Simulation summary

According to MACE-MPA-0 (machine-learned potential), Zr2N2Te in P-3m1 (+0.75% uniaxial strain along [11-20]) has a volume of 16.9 Å³ per atom. According to MS0, CrGa in Pm-3m (uniaxial [111] strain of +1.6%) has a DOS within ~0.4 eV of E_F of 0.434 states/eV per atom and a maximum atom-resolved spin moment of 3.458 μB. According to GAM, Au2Sn3Pb in Pn-3m has a volume of 28.9 Å³ per atom. According to r2SCAN, BeCdGe2As4 in I-4 has a CBM effective mass of 0.21 mₑ. According to r2SCAN+rVV10, IrSeF in P3m1 has a volume of 16.5 Å³ per atom. At the r2SCAN+D3(BJ) level, rhombohedral S in R-3 (-1.5% biaxial strain in the (11-20) plane) shows a median energy of optical transitions of 5.912 eV, an E_strain of 1.194 meV/atom and a mean in-plane stress σ_∥ (positive = tensile) of -0.470 GPa. At the HSE06 level, Ca3Sc2O6 in I4/mmm shows a calculated minimum direct band gap of 4.416 eV. According to WC, HfTiGe2O8 in I-4 (under biaxial strain of +1.6% in the (001) plane) has an E_strain of 7.562 meV/atom and a mean in-plane stress σ_∥ (positive = tensile) of 7.594 GPa. According to r2SCAN+rVV10, CoPtNi2Si4 in Pm has a calculated energy band gap of 0.00 eV. At the LDA (VWN) level, ScSi2 in P6/mmm (remark: doubtful: it includes the strain energy of another functional's geometry) shows an energy difference ΔE with respect to the Cmcm phase of 161.2 meV/atom. Experiment gives La2O2S (P-3m1) a volume of 19.70 Å³/atom (diffraction). According to LDA, hexagonal La2O2S in P-3m1 has a volume of 19.0 Å³ per atom. At the PBEsol level, CSi4 in I-4m2 shows a DOS within ~0.2 eV of E_F of 0.107 states/eV per atom. At the PET-OMat-S (machine-learned potential) level, RhRu6Pt in P-6m2 shows a lowest zone-center optical phonon frequency (negative if imaginary) of 98.07 1/cm. According to optB88-vdW, palladium metaarsenate in P-31m (under biaxial strain of +1% in the (10-10) plane) has a DOS within ~0.2 eV of E_F of 0.445 states/eV per atom. According to PBEsol, Hf6MoCo5 in Immm (lattice parameters set to Ti6MoCo5 values) has a DOS within ~0.4 eV of E_F of 0.703 states/eV per atom. At the r2SCAN+D3(BJ) level, C10H6In2F4N4 in C2/m shows a volume of 12.2 Å³ per atom. According to r2SCAN, AgHg2GaS2Se2 in Cm has a volume of 25.4 Å³ per atom. At the PBEsol level, Sc2TaNbN4O2 in Pm shows a static k value of 29.8. At the PET-OMAD-S (machine-learned potential) level, Nb3Mo3GaGe in R3 (remark: without LO-TO splitting) shows a highest Γ-point phonon frequency of 243 1/cm. At the r2SCAN level, Pb2SiGe2 in Cm ([100] axis strained by +2%, remaining dimensions unchanged) (remark: doubtful: the k-mesh, or the interpolation on it, may be too coarse) shows a DOS within ~0.2 eV of E_F of 0.152 states/eV per atom. According to PBEsol, Hf2Rh2GaAl in P-6m2 has a bulk modulus B of 159 GPa. According to PBEsol, AmCl2 in P2_1/c (remark: doubtful) has a hole effective mass m_h* harmonically averaged over directions of 3.414 mₑ. According to rVV10, C10H16N2O3Se4 in C2/c (lattice parameters set to C10H16N2O3S4 values) has a lowest zone-center optical phonon frequency (negative if imaginary) of 16.92 1/cm. At the r2SCAN level, Mg3TeSe2 in Immm shows a calculated energy band gap of 1.40 eV. According to HSE06+D3, C10H5Cl2NO2 in P-1 (at 2 GPa) has a distance from hydrogen to the furthest atom in its first coordination sphere of 1.083 Å and a volume change of -11.87 %. At the BEEF-vdW level, nickel germanide in C2/m (under biaxial strain of +1.5% in the (001) plane) shows a calculated energy band gap of 0.00 eV. At the PBEsol level, HfZr3Pb2As2 in P3m1 (lattice parameters set to HfZr3Sb2As2 values) shows a DOS within ~0.2 eV of E_F of 0.753 states/eV per atom, a shear modulus (VRH average) of 35.90 GPa, an isotropic Young's modulus in the Voigt–Reuss–Hill (VRH) scheme of 98.09 GPa, a C11 of 131.9 GPa, a C12 of 110.0 GPa and a C13 of 115.6 GPa. According to PBEsol+DMFT, Fe2Zn3Ge in P63/mmc has a largest lasting magnetic moment of any d shell in the paramagnetic regime of 2.018 μB and a maximum short-time (τ = 0) d-shell moment of 2.402 μB. When Ti3Ir (Pm-3n) is measured, the Debye temperature is 239 K (polycrystal, calorimetric, T³ term of the low-temperature heat capacity). According to HSE06, Ti3Ir in Immm has a polycrystalline P-wave velocity of 5.791 km s⁻¹, an aggregate shear-wave velocity V_S of 3.211 km s⁻¹ and a θ_D from the mean sound velocity of 427.3 K. According to MS1, MnNi6Zn in P4/mmm (remark: doubtful: it includes the strain energy of another functional's geometry) has an enthalpy of formation of -0.15 eV atom⁻¹. According to PBEsol, bcc tin in Im-3m (external pressure of 1.5 GPa) has a DOS within ~0.2 eV of E_F of 0.554 states/eV per atom and a mean Fermi speed of 15.33 10⁵ m/s. According to PBEsol, cubic perovskite potassium nickel trifluoride (under biaxial strain of -1.5% in the (001) plane) (remark: doubtful) has a hole effective mass m_h* harmonically averaged over directions of 6.898 mₑ.